Calculated properties

Se5S in P1, Sb substituting for Se (site 2 of 5), 4% Sb | rev-vdW-DF2 | cell parameter along the b axis: 6.418 Å | lattice parameter c: 6.603 Å | doped-site bond distance d_avg, averaged over the 2 nearest neighbours: 2.684 Å | relative change in volume per atom: 0.117 %
Ge1 Hf1 Si1 in F222, #22 | DFT (PBEsol) (remark: doubtful) | cell parameter along the b axis: 8.671 Å | lattice parameter c: 8.966 Å
O10 Ta3 V1 in Pm, #6, substitutional N impurity at the O site (N_O) (site 6 of 10), 10% N | r2SCAN meta-GGA | cell parameter along the b axis: 3.788 Å | lattice parameter c: 12.77 Å | doped-site bond distance d_avg, averaged over the 2 nearest neighbours: 1.987 Å
Ge2 N4 Si1 in Pm, #6, substitutional Sb impurity at the Ge site (SbGe) (site 2 of 4), 1 in 8 | DFT (PBEsol) | cell parameter along the b axis: 3.076 Å | lattice parameter c: 7.961 Å | doped-site bond distance d_avg, averaged over the 4 nearest neighbours: 2.034 Å
H4FeO2Cl2 in C2/m | DFT (PBE) | cell parameter along the b axis: 8.474 Å | lattice parameter c: 3.574 Å [lab value: b = 8.548, c = 3.637 Å (X-ray diffraction, on the paper's own axes)]
CdSnO3 in C2/m | DFT (PBEsol) | cell parameter along the b axis: 3.244 Å | lattice parameter c: 7.371 Å | calculated density: 6.808 g/cm3 | average nearest-neighbor distance: 2.052 Å | β angle of the conventional unit cell: 106.6 deg | average distance between Sn and its 6 nearest neighbours: 2.102 Å [lab value: CdSnO3 (perovskite type, Pnma): density 7.615 g/cm³ (X-ray cell volume)]